Computed values

PBE+D3 predicts that paraelectric SbSI in Pnma has an atomic volume of 28.9 Å³ per atom. In the lab, it shows a volume of 29.73 Å³/atom (diffraction).